trigonal PdIn2GeTe5 (No. 156) by r²SCAN+rVV10 => volume 27.1 Å³/atom
monoclinic PdS2 (palladium disulfide) (No. 10), ISPIN = 1 by r²SCAN+rVV10 => volume 20.1 Å³/atom; vs lab value: PdS2 (Pbca): volume = 18.99 Å³/atom (diffraction)
BiFeInTe4 (Pc) by r²SCAN+rVV10 => volume 32.3 Å³/atom
Fe23O33 (C2/m) by r²SCAN+U => volume 11.9 Å³/atom